Calculated properties

Bi2S6SnZr [R-3m, No. 166] by r2SCAN+rVV10 => volume 23.6 Å³ per atom
CuAu-type NiPt by DFT-r2SCAN => volume 13.1 Å³ per atom
Nb2O5V [Cmcm, No. 63] by r2SCAN+U => volume 11.2 Å³ per atom
Be2CoPt [Fm-3m, No. 225] by DFT-r2SCAN => volume 10.1 Å³ per atom
FeHfSi3 [P6_3/mmc, No. 194] by DFT-r2SCAN => volume 14.2 Å³ per atom
Ir2MnSn [I-4m2] by DFT-r2SCAN => volume 15.5 Å³ per atom
Nb2Ni3P4 [C2/m, No. 12] by r2SCAN+rVV10 => volume 13.9 Å³ per atom
1T-TiSe2 [P-3m1] by r2SCAN+rVV10 => volume 22.1 Å³ per atom [expt.: volume 21.80 Å³/atom (diffraction)]
TaCo2B4 [Immm] by DFT-r2SCAN => volume 8.3 Å³ per atom
calcium ferrate(IV) [P6_3/mmc, No. 194] by r2SCAN+U => volume 12.2 Å³ per atom
AlGe4NbRb12S18 [Cm, No. 8] by r2SCAN+rVV10 => volume 30.3 Å³ per atom
MgMn2Te3 [I4/mmm, No. 139] by r2SCAN+rVV10 => volume 28.0 Å³ per atom
GaNbO6W [P4/nmm, No. 129] by DFT-r2SCAN => volume 13.7 Å³ per atom
Cl12CsGa3Te8 [P1, No. 1] by r2SCAN+rVV10 => volume 32.4 Å³ per atom
MgSbTe [P-3m1] by r2SCAN+rVV10 => volume 34.0 Å³ per atom
Co3Fe3Ga2 [Amm2, No. 38] by DFT-r2SCAN => volume 12.1 Å³ per atom